Simulation summary

At the r2SCAN meta-GGA level, Li3Mn2NiP3 [P4/nmm] shows a largest atomic moment of 3.78 μB, a magnetisation of 0.00 T, a size of the spin polarisation at Fermi level of 0.0 % and a lead of parallel spins over the best other order of -562 meV per magnetic atom.
At the r2SCAN meta-GGA level, Cr2SbAsO6 [Pmc21] shows a volume of 11.0 Å³ per atom.
At the r2SCAN meta-GGA level, Mn8Ni6Si3 [Pm-3m] shows a density of 6.40 g/cm³, an energy above competing phases of 529 meV/atom, a cohesive energy of 3.88 eV/atom and a states at Fermi level of 0.43 per eV per atom.
At the r2SCAN meta-GGA level, LiSc2SbTe2 [P-3m1] shows a volume of 26.0 Å³ per atom.
According to r²SCAN+rVV10, Rb2SeS4 [C2/m] has a volume of 27.3 Å³ per atom.
According to r2SCAN meta-GGA, Cu2MgSnS4 [I-42m] has a density of 4.01 g/cm³, an energy above competing phases of 19 meV/atom and a cohesive energy of 3.80 eV/atom.
At the r2SCAN meta-GGA level, Ba2Pt2Zn [I4/mmm] shows a density of 7.61 g/cm³, a cohesive energy of 3.98 eV/atom and a states at Fermi level of 0.253 per eV per atom.
According to HSE06 hybrid DFT, Pb2Cl3F [C2] has a theoretical band gap of 4.53 eV.
At the r2SCAN meta-GGA level, TiBN [Cmcm] shows a formation energy of -1.21 eV per atom.
According to HSE06 hybrid DFT, CrO3 [Ama2] has a theoretical band gap of 3.41 eV. As measured, CrO3 (Ama2) has an optical gap of 2.0 eV.
According to AFQMC on cohesion (against r²SCAN+rVV10), CsRbO [P21/m] has a correction by AFQMC to the cohesive energy of -0.11 eV per atom.
At the HSEsol level, Ag4PbSnTe4 [P4mm] shows a volume of 25.9 Å³ per atom.
According to HSE06 hybrid DFT, MnBrCl [Pmn21] has a theoretical least direct gap of 4.35 eV and a density of 3.79 g/cm³.
At the HSE06 with spin-orbit coupling level, Lu2ZnSe4 [Fd-3m] shows an excess of the least direct gap over the band gap by HSE06 with spin-orbit coupling of 0.00 eV and a narrowing of HSE06's band gap by spin-orbit coupling of 0.17 eV.
According to DFT (PBE), BiSCl [Pnma] has a magnetic moment of 0.00 μB per atom.
At the r2SCAN meta-GGA level, CsDyCdSe3 [Cmcm] shows a density of 5.58 g/cm³ and an energy above competing phases of -7 meV/atom. Experiment gives it a density of 5.755 g/cm³ (orthorhombic, 153 K, X-ray density).
According to r2SCAN meta-GGA, RuOs2B2 [I4/mmm] has a formation energy of 0.37 eV per atom.
At the r²SCAN+rVV10 level, Ba2Cd3Al [Cm] shows a volume of 30.2 Å³ per atom.
According to PBE0, RbBiF6 [Fm-3m] has a theoretical band gap of 6.71 eV.
At the DFT (PBE) level, NdNi2As2 [P4/nmm] shows a shear modulus of 53 GPa and a Young's modulus of 138 GPa.
At the DFT (PBE) level, NaCu3O4 [Pm-3n] shows a magnetic moment of 0.00 μB per atom.
According to r2SCAN meta-GGA, EuPdSi [I41md] has a largest atomic moment of 6.73 μB, a magnetisation of 0.00 T, a size of the spin polarisation at Fermi level of 0.0 % and a lead of parallel spins over the best other order of -11 meV per magnetic atom.
At the r2SCAN meta-GGA level, NaWMoO6 [P4mm] shows an energy above competing phases of 12 meV/atom and a states at Fermi level of 0.17 per eV per atom.
At the r²SCAN+U+rVV10 level, VCl2 [Pnnm] shows a density of 3.24 g/cm³. Experimentally, VCl2 (P-3m1) has a density of 3.09 g/cm³ (293 K).
According to DFT (PBE), K3Au3Sb2 [R-3m] has a formation energy of -0.47 eV per atom.
According to r2SCAN meta-GGA, Ni11Fe4S16 [P-3m1] has a volume of 14.6 Å³ per atom.
At the r2SCAN meta-GGA level, TiTc2Si [Fm-3m] shows a magnetic moment of 0.00 μB per atom.
According to r²SCAN+rVV10, BaTe2 [I4/mcm] has a theoretical least direct gap of 1.52 eV.
According to r²SCAN+rVV10, Tl2SeO4 [P-3m1] has a volume of 18.1 Å³ per atom. When Tl2SeO4 (Pnma) is measured, the volume is 18.84 Å³/atom (291 K, diffraction).
According to HSEsol, Zn3Al2Te6 [Cm] has a magnetic moment of 0.00 μB per atom.
According to r²SCAN+rVV10, RbMgAs [P63/mmc] has a density of 3.26 g/cm³ and a cohesive energy of 2.59 eV/atom.
According to DFT (PBE), FeTa2O6 [R3] has a density of 7.58 g/cm³, an energy above competing phases of 76 meV/atom and a cohesive energy of 6.81 eV/atom. Experimentally, FeTa2O6 (skogbolite, tetragonal, P42/mnm) has a density of 7.8 g/cm³ (specific gravity of mineral).